Calculated properties

We ran r2SCAN+U on the (10-1) surface plane of CsVF4 in P2/c (3 F termination above 2 V, from the bulk band edges) and found that its VBM depth below vacuum is 6.31 eV.
We ran r2SCAN+rVV10 on the (100) surface plane of TlAlI4 in P21/c (2 I termination above Tl, from the bulk band edges) and found that its VBM depth below vacuum is 6.52 eV.
We ran r2SCAN meta-GGA on the (100) surface plane of Cs2NaInF6 in Fm-3m (a half layer of Cs termination above F, from the bulk band edges) and found that its VBM depth below vacuum is 7.16 eV.
We ran HSE06 hybrid DFT on the (100) surface of Sr4PtZr3O12 in P-1 (ending in O over O and O, from the bulk band edges) and found that its VBM depth below vacuum is 6.12 eV.
When the (100) surface plane of Sr2P2S6 in P21/c (S termination above S and Sr, from the bulk band edges) is calculated with HSE06 hybrid DFT, the VBM depth below vacuum is 6.49 eV.
When the (10-11) surface plane of Ba2LaFe3O9 in P-3m1 (a half layer of FeO2 termination above LaO, FeO2 and BaO, from the bulk band edges) is calculated with HSE06 hybrid DFT, the VBM depth below vacuum is 4.88 eV.
We ran HSE06 hybrid DFT on the (010) surface of bridgmanite (MgSiO3) in Pnma (ending in O over Si, from the bulk band edges) and found that its VBM depth below vacuum is 8.80 eV.
We ran HSE06 hybrid DFT on the (112) surface plane of LaCuTeSe in P21/c (La2CuTeSe termination above Se, from the bulk band edges) and found that its VBM depth below vacuum is 4.60 eV.
When the (110) surface of Ca2CoSi2O7 in P-421m (ending in SiO over 2 O, from the bulk band edges) is calculated with r2SCAN+U, the VBM depth below vacuum is 5.34 eV.
We ran r2SCAN meta-GGA on the (101) surface plane of NdZnAsO in P4/nmm (As termination above ZnO, from the bulk band edges) (remark: 4f levels left out) and found that its VBM depth below vacuum is 4.77 eV.
We ran r2SCAN meta-GGA on the (110) surface plane of ZnSn2O5 in Cmcm (2 O termination above O, from the bulk band edges) and found that its VBM depth below vacuum is 6.66 eV.
We ran HSE06 hybrid DFT on the (01-12) surface plane of dolomite CaMg(CO3)2 (C termination above O, from the bulk band edges) and found that its VBM depth below vacuum is 8.82 eV.
When the (001) surface plane of post-perovskite CaSnO3 (CaO termination above O, from the bulk band edges) is calculated with r2SCAN meta-GGA, the VBM depth below vacuum is 5.47 eV. Measurements on CaSnO3 (Pnma) find an ionisation energy of 8.207 eV (film, 17 nm, in situ UPS).
We ran r2SCAN+U on the (001) surface plane of LiCeP4O12 in C2/c (O (out of PO2) termination above O, PO (out of PO2) and PO, from the bulk band edges) and found that its VBM depth below vacuum is 6.89 eV.
We ran HSE06 hybrid DFT on the (110) surface plane of AgMg2InS4 in I-42m (Mg2S2 termination above AgInS2, from the bulk band edges) and found that its VBM depth below vacuum is 6.76 eV.
When the (11-1) surface plane of Ag2P2O7 in C2/m (O termination above O, from the bulk band edges) is calculated with HSE06 hybrid DFT, the VBM depth below vacuum is 8.52 eV.
We ran HSE06 hybrid DFT on the (111) surface plane of TiFeRhAl in F-43m (Ti termination above Rh, from the bulk band edges) and found that its VBM depth below vacuum is 3.31 eV.
When the (100) surface of ZnBeSe2 in P-4m2 (ending in BeSe over ZnSe, from the bulk band edges) is calculated with r2SCAN meta-GGA, the VBM depth below vacuum is 6.04 eV.
We ran HSE06 hybrid DFT on the (110) surface plane of BaSrHf2O6 in I-42m (BaSrO2 termination above O, from the bulk band edges) and found that its VBM depth below vacuum is 4.85 eV.
We ran r2SCAN meta-GGA on the (110) surface plane of Ag2CdSiSe2S2 in C2 (a half layer of Cd termination above Se, from the bulk band edges) and found that its VBM depth below vacuum is 5.51 eV.
We ran r2SCAN meta-GGA on the (100) surface plane of delta1-LiZnPO4 (LiZnO2 termination above O, from the bulk band edges) and found that its VBM depth below vacuum is 7.16 eV.
When the (101) surface of GdVO4 in I41/a (ending in Gd over O, from the bulk band edges) is calculated with r2SCAN meta-GGA, the VBM depth below vacuum is 6.05 eV.
When the (0001) surface plane of rosiaite-type CaSb2O6 (a half layer of Ca termination above 3 O, from the bulk band edges) is calculated with HSE06 hybrid DFT, the VBM depth below vacuum is 6.73 eV.
When the (10-10) surface plane of Nd3UO6Cl3 in P63/m (Cl termination above Nd, from the bulk band edges) is calculated with r2SCAN meta-GGA (remark: 4f levels left out), the VBM depth below vacuum is 6.09 eV.